gallium(III) telluride [Pnnm]; r²SCAN+rVV10; theoretical density: 5.46 g cm⁻³; cohesive energy of the solid: 3.05 eV atom⁻¹; vs experiment: Ga2Te3 (F-43m): cohesive energy 3.04 eV per atom (heats of formation); Ga2Te3 (cubic, F-43m): density 5.57 g/cm³ (298 K)
ZnInAl4As5Te [Pc]; HSE06; calculated band gap: 2.10 eV
LiAlAs4 [F222]; r²SCAN+rVV10; bulk modulus K: 38 GPa
ScSiSe [P4/nmm]; r2SCAN; V/N: 18.8 A^3/atom
Ca2MoTeO8 [P2]; r2SCAN; bulk modulus K: 96 GPa
SrRh(010) [Cmcm], slab: large; the study of adsorption in BEEF-vdW (on RPBE's structures); BEEF-vdW error estimate for E_ads(H): 0.07 eV; BEEF-vdW ensemble standard deviation of the CH3 adsorption energy: 0.12 eV; BEEF-vdW error estimate for the adsorption energy of H relative to that of CH3: 0.08 eV
KSc5S6 [P-3m1]; r2SCAN; V/N: 19.3 A^3/atom
ordered Hg0.125Cd0.875Te [F-43m], copper at an interstitial site; r²SCAN+rVV10; V(host + one Cu atom) − V(host): 14.1 Å3; change in total magnetic moment of the cell on adding one Cu atom: 0.00 μB
Ho7Pt3 [P63mc], (10-12) surface; r2SCAN; surface energy: 1.13 J/m²
chromium silicon telluride [R-3]; r²SCAN+rVV10; V/N: 27.9 A^3/atom
TlYO2 [R-3m]; r2SCAN; V/N: 16.9 A^3/atom
Li7CuHf4O12 [P2]; r2SCAN; V/N: 10.1 A^3/atom
MoIn31Sn15SbTe16 [P1]; r²SCAN+rVV10; theoretical density: 5.52 g cm⁻³; decomposition energy (negative if stable): 69 meV per atom; cohesive energy of the solid: 3.02 eV atom⁻¹; electronic density of states at the Fermi level N(EF): 0.01 per eV per atom
K3WO5(101) [P4/nmm], on: anion; r²SCAN+U; ΔE_H* (anion site): -2.69 eV
Na7Mg8CdOF23 [Pm]; r2SCAN; V/N: 11.1 A^3/atom
chalcopyrite CdSiAs2 [I-42d]; r²SCAN with spin-orbit coupling; overall single-axis fraction of the VBM spin texture (r2SCAN): 50 %; CBM spin splitting (r2SCAN): 0.000 meV; coefficient of the k-linear term in the conduction-band-edge spin splitting calculated with r2SCAN: 0.04 eV Å; Rashba contribution to the spin texture at the conduction band edge (r2SCAN): 0.00 %; valley splitting at the valence band maximum (r2SCAN): 0.000 meV
Y7Ga16Bi [P6/mmm]; r2SCAN; bulk modulus K: 78 GPa
CdBeTe2 [P41212]; HSE06 with spin-orbit coupling where it matters, averaged at 300 K, over all directions; HSE06 mean hole effective mass mh*: 0.60 m0
ordered Mg0.5Zn0.5CN2 [I212121]; r²SCAN+rVV10; calculated band gap: 4.09 eV
TlCoFe2Te3 [P21/m]; r2SCAN; heat of formation: -0.15 eV atom⁻¹
BaGeO3 [P212121]; an estimate of Ce³⁺'s light (r²SCAN+U ΔSCF and a learned potential's force constants); estimated Stokes shift for trivalent cerium: 0.44 eV; estimated FWHM of each of the two Ce³⁺ emission bands at 300 K: 264 meV
CeTh7O16 [Fm-3m]; r²SCAN, of the electrons alone, at long wavelengths; optical birefringence: 0.000; n: 2.198
Cu3NiO6(021) [Cmmm]; RPBE (remark: relaxed again to an a axis 7% longer than its try's); adsorption energy of atomic oxygen at the GGA-RPBE level: 2.15 eV
Rb2Nb40Sb11Te4I2 [Imm2]; r²SCAN+rVV10; magnetic moment: 0.00 μB per atom
Zr2VCo2IrGeBi2 [Imm2]; HSE06; calculated band gap: 1.29 eV
LaYCu6Ga4Rh4O24 [P2/m]; r2SCAN; bulk modulus K: 228 GPa
ScHf5O11(OH) [P21/c]; r2SCAN; crystal elongation from the Wulff construction: 1.14; Wulff shape flatness: 2.53; percentage area of the main crystallographic form in the equilibrium habit: 53 %; average surface energy γ_avg of the Wulff particle: 1.01 J/m²; 5 nm particle formation energy: -3.478 eV atom⁻¹; sphericity (Wulff construction): 0.78
MgCd4Be3Te8 [P-4]; r²SCAN+rVV10; rigidity modulus: 20 GPa; Young's modulus E: 54 GPa
CsBa2W2ReO12 [C2/c]; r2SCAN; average surface energy γ_avg of the Wulff particle: 0.24 J/m²; percentage area of the main crystallographic form in the equilibrium habit: 58 %; Wulff shape flatness: 3.02; crystal elongation from the Wulff construction: 1.11; sphericity (Wulff construction): 0.75; 5 nm particle formation energy: -2.543 eV atom⁻¹
Na2AgAs [Pnma], (101) surface; r²SCAN+rVV10; surface energy: 0.48 J/m²
WNi6Sn [P21/m]; r2SCAN; theoretical density: 11.28 g cm⁻³; cohesive energy of the solid: 4.97 eV atom⁻¹; electronic density of states at the Fermi level N(EF): 0.556 per eV per atom
YCuAl(20-21) [P-62m]; r2SCAN; surface energy: 1.44 J/m²